First-principles data

With r2SCAN+rVV10, we obtain for layered perovskite Li2O7SrTa2 (space group I4/mmm, no. 139) a volume of 11.6 Å³/atom. In experiments on it, the volume is 11.83 Å³/atom (diffraction).

Calculations on Mg2P2Se6 (space group R-3) with r2SCAN+rVV10 yield a volume of 23.9 Å³/atom. Experimentally, it has a volume of 23.91 Å³/atom (diffraction).

With HSE, we obtain for cubic F6TiV (space group Fm-3m, no. 225) a volume of 15.1 Å³/atom.

With GGA-PBE, we obtain for tetragonal BrCl4Li5 (space group I4/m, no. 87) a volume of 17.9 Å³/atom.

Calculations on rhombohedral Fe3O6Rh (space group R3, no. 146) with r²SCAN yield a volume of 10.2 Å³/atom.

Calculations on VPt2Zn (space group P4/mmm) with r²SCAN yield a volume of 14.1 Å³/atom.

Calculations on rhombohedral BiCaF6 (space group R-3, no. 148) with r²SCAN yield a volume of 17.7 Å³/atom.

With r2SCAN+U, we obtain for trigonal BiMn3O18Sb5 (space group P3, no. 143) a volume of 12.1 Å³/atom.

Calculations on cubic Hf2N4Ti (space group Fd-3m, no. 227) with r²SCAN yield a volume of 12.5 Å³/atom.

Calculations on tetragonal BBa2H3N2 (space group I4mm, no. 107) with r²SCAN yield a volume of 15.9 Å³/atom.

With r²SCAN, we obtain for monoclinic Gd4N2S3 (space group C2/m, no. 12) a volume of 21.9 Å³/atom.

Calculations on rhombohedral HgIn (space group R-3m, no. 166) with r²SCAN yield a volume of 25.8 Å³/atom. In the lab, it shows a volume of 24.25 Å³/atom (diffraction).

Calculations on wurtz-stannite Cu2HgS4Si with r²SCAN yield a volume of 19.2 Å³/atom.

With r²SCAN, we obtain for monoclinic F6FeMgNa2 (space group C2/m, no. 12) a volume of 11.3 Å³/atom.

Calculations on Cs2SiI6 (space group Fm-3m) with r2SCAN+rVV10 yield a volume of 40.7 Å³/atom.

With r²SCAN, we obtain for tetragonal B2GeMoTi4 (space group I4/mcm, no. 140) a volume of 13.4 Å³/atom.

With r2SCAN+D3, we obtain for monoclinic MgO6V3 (space group P2_1, no. 4) a volume of 9.8 Å³/atom.

With r2SCAN+rVV10, we obtain for Tl3Ag2CuTe3 (space group P-62m) a volume of 29.0 Å³/atom.

Calculations on YCo5 (space group P6/mmm) with r²SCAN yield a volume of 13.8 Å³/atom. In experiments on it, the volume is 13.88 Å³/atom (diffraction).

With r²SCAN, we obtain for monoclinic K2Pd3S2Se4 (space group C2/m, no. 12) a volume of 23.5 Å³/atom.

Calculations on tetragonal Li2MoO4 (space group I-4, no. 82) with r²SCAN yield a volume of 13.3 Å³/atom. In experiments on Li2MoO4 (R-3), the volume is 13.49 Å³/atom (150 K, diffraction).

With r²SCAN, we obtain for ZrMn2FePt4 (space group I4/mmm) a volume of 15.3 Å³/atom.

With r2SCAN+rVV10, we obtain for trigonal HOSeY (space group P3m1, no. 156) a volume of 14.7 Å³/atom.

With r2SCAN+U, we obtain for tetragonal Cl4LiTi (space group I-4m2, no. 119) a volume of 22.5 Å³/atom.

Calculations on Ho2NiPt6 (space group R-3m) with r²SCAN yield a volume of 17.4 Å³/atom.

Calculations on rhombohedral Au7K4Sn2 (space group R-3m, no. 166) with r²SCAN yield a volume of 29.7 Å³/atom.

Calculations on orthorhombic MnO2Rb (space group Pnma, no. 62) with r²SCAN yield a volume of 17.5 Å³/atom.

With r²SCAN, we obtain for hexagonal AsCsSb4V3 (space group P6/mmm, no. 191) a volume of 27.0 Å³/atom.

With r2SCAN+U, we obtain for Rb2KFeF6 (space group I4/m) a volume of 17.4 Å³/atom. Experimentally, Rb2KFeF6 (Fm-3m) has a volume of 17.44 Å³/atom (293 K, diffraction).

With r2SCAN+U, we obtain for rhombohedral Fe5O8Zn (space group R3m, no. 160) a volume of 10.8 Å³/atom.

With r²SCAN, we obtain for tetragonal Ru3Si3SrY (space group P4/nmm, no. 129) a volume of 18.8 Å³/atom.

Calculations on monoclinic FeNbO8V2 (space group Cm, no. 8) with r2SCAN+U yield a volume of 12.2 Å³/atom.